Computed values

## L12 Pt3Er
r²SCAN0 results
cell volume per atom: 16.5 A^3/atom
experimental value: volume = 16.63 Å³/atom (diffraction)

## cubic Laves phase Co2Zr
revTPSS results
Zr spin moment: 0.03 μB
Co spin moment: 0.18 μB

## UO2 [Fm-3m, cubic], cell and ions relaxed in r2SCAN+U
PBE0 results
calculated band gap: 3.28 eV
experimental value: band gap = 2.1 eV (fluorite (cubic), single crystal, spectroscopic ellipsometry)

## KNb3O8 [Cmcm]
PBE0 results
calculated E_g (direct): 5.12 eV

## LuMnO3 [P63cm]
PBE0 results
calculated E_g (direct): 3.44 eV
experimental value: LuMnO3 (P63cm): smallest direct gap = 1.5 eV (film, direct Tauc plot)

## BiMn2O5 [Pbam]
r²SCAN+D3 results
cell volume per atom: 11.4 A^3/atom
experimental value: volume = 11.59 Å³/atom (diffraction)

## HoPO4 [I4_1/amd, tetragonal]
r²SCAN+D3 results
c33: 397 GPa
c44: 82.8 GPa
c66: 19.2 GPa

## ZrAu2 [I4/mmm]
PBE0 results
unit-cell edge length a: 3.569 Å
cell length c: 8.789 Å
experimental value: a = 3.53 Å (MoSi2 type)

## sillenite-type Bi12GeO20
optB86b-vdW results
calculated band gap: 2.39 eV
experimental value: band gap = 3.25 eV (optical)

## RbBO2 [R-3c]
DFT-r2SCAN results
cell volume per atom: 16.1 A^3/atom
experimental value: volume = 16.12 Å³/atom (293 K, diffraction)

## OsAl2 [I4/mmm]
r²SCAN+rVV10, corrected for spin-orbit coupling results
calculated E_g (direct): 1.47 eV

## HgCs2Cl4 [Pnma, orthorhombic]
LAK results
cell volume per atom: 35.8 A^3/atom
experimental value: volume = 35.14 Å³/atom (diffraction)

## GaCr2C [P6_3/mmc, hexagonal]
optB88-vdW results
G_iso: 110 GPa
polycrystalline elastic modulus E: 271 GPa
ν_iso: 0.228
c11: 301 GPa
c12: 78.8 GPa
c13: 109 GPa

## BiNbO4 [Pnna]
r²SCAN0 results
calculated band gap: 5.42 eV
experimental value: band gap = 3.08 eV (powder, diffuse reflectance)

## ReK2H9 [P-62m, hexagonal]
HSEsol results
calculated E_g (direct): 6.42 eV

## wolframite-type WNiO4
revPBE results
electronic part of the relative permittivity (ε_el): 7.78